Computed values

PBEsol predicts that a (110)-oriented surface of germanium (hydrogen-terminated film, 10.0 Å thick) has an electron affinity of 3.68 eV.
PBE predicts that a (10-11)-oriented surface of IrPd (R-3m) (t_film = 9.5 Å) has a workfunction of 5.10 eV.
rev-vdW-DF2 predicts that a sheet of NbW3S8 (Cm) (layer number N = 1) has a workfunction of 5.97 eV.
LDA predicts that a (11-20)-oriented surface of ordered PbS0.6Te0.4 (R-3m) (t_film = 6.5 Å) has a computed energy band gap of 0.00 eV.
PBE gives In3Ga3As5P (Cm) (remark: doubtful: it includes the strain energy of another functional's geometry) an enthalpy of mixing ΔH_mix from the R3m end members InGaAs2 and InGaP2 of 9.676 meV per atom.
PBE gives a neutral Ba vacancy defect in rocksalt barium monotelluride (Fm-3m) (periodic cell with 32 atoms) (remark: doubtful) a M_tot per cell of 0.239 μB and a maximum atom-resolved spin moment of 0.034 μB.
HSE06@PBE gives a (10-11)-oriented surface of Li2SnN2 (P-3m1) (t_film = 7.5 Å) a computed minimum vertical band gap of 1.965 eV.
LDA gives a sheet of SnSeTe (P3m1) (layer number N = 1) (remark: doubtful) a workfunction of 5.21 eV.
LDA (VWN) predicts that the (110) surface of B2 MnPd (Pm-3m) (13.0 Å film) (remark: not the ground state; doubtful: it includes the strain energy of another functional's geometry) has a specific surface energy of 1.73 J m⁻².
PET-MAD-S 1.6 (machine-learned potential) predicts that NbMo2 (P-3m1) has a frequency of the lowest Γ-point optical mode (negative values denote imaginary frequencies) of 86.52 cm⁻¹.
r2SCAN+D3(BJ)-ATM gives Ba substituting for La in La2O3 (C2/m) (under -4.5% of biaxial strain in the (11-20) plane, 16.7% Ba) a M_tot per cell of 1 μB and a maximum atom-resolved spin moment of 0.580 μB.
PBE gives a (11-20)-oriented surface of ordered AlAs0.5Sb0.5 (R3m) (t_film = 12.6 Å) an ionization energy of 4.95 eV.
WC predicts that a (100)-oriented surface of PtNiGe2 (Pmn2_1) (t_film = 5.4 Å) has a workfunction of 4.64 eV.
PBEsol+D3(BJ) gives CuPt-ordered GaP0.5As0.5 a computed energy band gap of 1.12 eV. As measured, GaP0.5As0.5 (alloy, F-43m) has a band gap of 2.05 eV.
EAM (force field) predicts that Cu3Al4 (C2/m) (remark: doubtful: it relaxed to a cell whose proportions differ from the given one's by over 8%) has a frequency of the lowest Γ-point optical mode (negative values denote imaginary frequencies) of 122.6 cm⁻¹.
LDA gives ordered Cd0.25Mg0.5Zn0.25Te (Pm) an average electron effective mass of 0.12 m₀.
vdW-DF-cx gives the (110) surface of AgPS3 (C2/m) (17.0 Å film) (remark: doubtful: it includes the strain energy of another functional's geometry) a specific surface energy of 0.20 J m⁻².
mBJ predicts that Al substituting for Si in β-Si3N4 (P63/m) (16.7% Al) (remark: doubtful) has a M_tot per cell of 1 μB.
GFN1-xTB (tight binding) predicts that B substituting for C in Si3C2Ge (I-4m2) (1 in 10) has an electronic density of states near the Fermi level (within about 0.4 eV) of 0.128 states/eV per atom.
r2SCAN+D3(BJ)-ATM predicts that HfZrS2Te2 (P3m1) has an electronic density of states near the Fermi level (within about 0.4 eV) of 0.124 states/eV per atom.
SevenNet-0+D3(BJ) (machine-learned potential) gives the (11-20) surface of Ga2AlSb3 (P3m1) (6.5 Å film) a specific surface energy of 0.60 J m⁻².
PBEsol predicts that a neutral N vacancy (site 5 of 6) in GaAl2N3 (P3m1) (48-atom cell) (remark: doubtful) has a M_tot per cell of 0.188 μB and a maximum atom-resolved spin moment of 0.006 μB.
r2SCAN predicts that hexagonal perovskite rubidium nickel trichloride has a maximum atom-resolved spin moment of 1.579 μB. In experiments on it, the ordered moment is 1.2 μB (for Ni, neutron diffraction).
PBEsol gives a (11-20)-oriented surface of CdHgZnTe3 (P3m1) (t_film = 4.5 Å) a mean nearest-neighbour (NN) spacing of 2.649 Å, a distance between the top and bottom atomic planes of the slab of 2.901 Å and a shortest interatomic distance d_min of 2.554 Å.